CdPd3O4 (Pm-3n): calculated and measured properties

Volume. Measurements give 11.83 Å³/atom (diffraction). Calculations give 11.93 Å³/atom with DFT (r2SCAN) and 12.31 Å³/atom with DFT (PBE).

Lattice constant a. Measurements give 5.742 Å (NaxPt3O4 type, X-ray powder diffraction) and 5.741 Å (NaxPt3O4 type). Calculations give 5.758 Å with DFT (r2SCAN).